DFT results

- NaCl-type barium oxide: revPBE+D3 static dielectric constant κ 84.1; vs experimental value: static permittivity = 34 (298 K)
- β-thorium disilicide: DFT (LDA) a-axis length 4.065 Å, lattice parameter c 4.108 Å; vs experimental value: a = 3.985, c = 4.22 Å (diffraction)
- B1 sodium bromide: hybrid DFT (HSE06) theoretical min. direct gap 5.34 eV; vs experimental value: band gap = 7.5 eV (NaCl structure, approximate value)
- hexagonal cesium manganese bromide (P6₃/mmc): RPBE (remark: in its own antiferromagnetic order) magnetic moment per atom 0.00 Bohr magnetons per atom
- alpha-bismuth tantalate: revPBE average volume per atom 14.7 Å^3/atom; vs experimental value: volume = 13.72 Å³/atom (diffraction)
- orthorhombic Cs₂ZnGe₃Te₈ (P2₁2₁2₁): DFT (r2SCAN) theoretical min. direct gap 0.78 eV; vs experimental value: band gap = 1.07 eV (orthorhombic)
- rhombohedral vanadium(III) chloride (R-3): r²SCAN+D4 formation enthalpy -1.69 eV per atom; vs experimental value: formation enthalpy = -137 kcal/mol (298 K)
- L21 Co₂TiAl: r²SCAN0 spin magnetic moment of Co 1.71 Bohr magnetons; vs experimental value: ordered moment = 0.35 μB (for Co)
- cubic mercuric fluoride: PBE0 theoretical min. direct gap 3.63 eV
- NaCaB5O6(OH)6·5H2O (P-1): vdW-DF3-opt2 a-axis length 6.577 Å, b-axis length 8.674 Å, lattice parameter c 12.732 Å, lattice angle α 105.22 °, unit cell parameter beta 90.57 °, γ 108.17 °
- NaAl11O17 (P63/mmc): HSEsol theoretical min. direct gap 6.54 eV; vs experimental value: band gap = 6.0 eV (β-alumina)
- cubic lutetium oxide: HSEsol theoretical bandgap energy 5.28 eV; vs experimental value: band gap = 5.8 eV (cubic)